First-principles data

In the lab, GaV4Se8 (F-43m) shows a volume of 20.02 Å³/atom (diffraction). We ran revPBE+D3 on cubic GaV$_{4}$Se$_{8}$ and found that its volume is 19.2 Å³/atom. Experiment gives Li2GeO3 (Cmc21) a volume of 10.66 Å³/atom (diffraction). We ran vdW-DF3-opt2 on Li$_{2}$GeO$_{3}$ [Cmc2$_{1}$, #36] and found that its volume is 10.7 Å³/atom. In experiments on U3Si (I4/mcm), the volume is 19.77 Å³/atom (diffraction). When U$_{3}$Si [I4/mcm, #140] is calculated with HSE06+D3, the volume is 18.1 Å³/atom. Measurements on LaTi2Al20 (Fd-3m) find a volume of 17.52 Å³/atom (298 K, diffraction). When LaTi2Al20 [Fd-3m] is calculated with optB86b-vdW, the volume is 17.3 Å³/atom. In the lab, BiB3O6 (C2) shows a volume of 11.13 Å³/atom (diffraction). We ran revPBE+D3 on alpha-BiB$_{3}$O$_{6}$ [C2, #5] and found that its volume is 11.2 Å³/atom. As measured, Mo3Ga (Pm-3n) has a volume of 15.11 Å³/atom (300 K, diffraction). We ran PBE0 on A15 Mo$_{3}$Ga and found that its volume is 14.8 Å³/atom. Experiment gives W18O49 (P2/m) a volume of 13.13 Å³/atom (diffraction). We ran RPBE on gamma-tungsten oxide (W$_{18}$O$_{49}$) and found that its volume is 13.7 Å³/atom. Measurements on GeP (C2/m) find a volume of 20.75 Å³/atom (90 K, diffraction). When monoclinic GeP [C2/m, #12] is calculated with BLYP (remark: it relaxed far from the starting structure), the volume is 41.3 Å³/atom. When EuPO4 (P21/c) is measured, the volume is 11.73 Å³/atom (diffraction). We ran r2SCANh on monazite-type EuPO$_{4}$ and found that its volume is 11.8 Å³/atom. As measured, CuAlSe2 (I-42d) has a volume of 21.54 Å³/atom (diffraction). When chalcopyrite CuAlSe$_{2}$ is calculated with AM05, the volume is 21.4 Å³/atom. We ran SCAN on CsCl-type IrAl and found that its volume is 13.1 Å³/atom. When SrTa2O6 (Pnma) is measured, the volume is 13.12 Å³/atom (diffraction). We ran rVV10 on α-SrTa$_{2}$O$_{6}$ and found that its volume is 13.6 Å³/atom. Experimentally, BaDy2CuO5 (Pnma) has a volume of 13.73 Å³/atom (diffraction). We ran revPBE+D3 on BaDy2CuO5 [Pnma] and found that its volume is 13.7 Å³/atom. In the lab, ZrFe2 (Fd-3m) shows a volume of 14.83 Å³/atom (diffraction). We ran PBEsol, at 300 K with vibrations, on the crystal relaxed again in that on C15 ZrFe$_{2}$ and found that its volume is 13.9 Å³/atom. Measurements on PtSi (Pnma) find a volume of 14.79 Å³/atom (diffraction). When orthorhombic PtSi is calculated with revTPSS, the volume is 14.8 Å³/atom. When MgB2 (P6/mmm) is measured, the volume is 9.68 Å³/atom (diffraction). When AlB2-type MgB$_{2}$ is calculated with PBE0, the volume is 9.5 Å³/atom. Experiment gives MnSO4 (Cmcm) a volume of 12.09 Å³/atom (diffraction). We ran optB88-vdW on alpha-MnSO$_{4}$ and found that its volume is 12.1 Å³/atom. Experimentally, Ba2CuTeO6 (I4/m) has a volume of 13.50 Å³/atom (diffraction). When Ba2CuTeO6 [#12] is calculated with optB86b-vdW, the volume is 14.3 Å³/atom. In experiments on NiF2 (P42/mnm), the volume is 11.11 Å³/atom (diffraction). When rutile NiF$_{2}$ [P4$_{2}$/mnm, #136] is calculated with revPBE, the volume is 11.9 Å³/atom. As measured, HfZn2 (Fd-3m) has a volume of 16.34 Å³/atom (diffraction). We ran revPBE on C15 HfZn2 [Fd-3m] and found that its volume is 16.9 Å³/atom. When FeCr2O4 (Fd-3m) is measured, the volume is 10.50 Å³/atom (diffraction). When FeCr2O4 [Fd-3m] is calculated with LAK, the volume is 10.8 Å³/atom. When LiSrAlF$_{6}$ [P$\bar{3}$1c, #163] is calculated with optB88-vdW, the volume is 12.8 Å³/atom. When spinel ZnGa$_{2}$O$_{4}$ [Fd$\bar{3}$m, #227] is calculated with r2SCANh, the volume is 10.2 Å³/atom. Measurements on OsTe2 (Pa-3) find a volume of 21.81 Å³/atom (diffraction). We ran revPBE+D3 on OsTe$_{2}$ [Pa$\bar{3}$, #205] and found that its volume is 21.6 Å³/atom.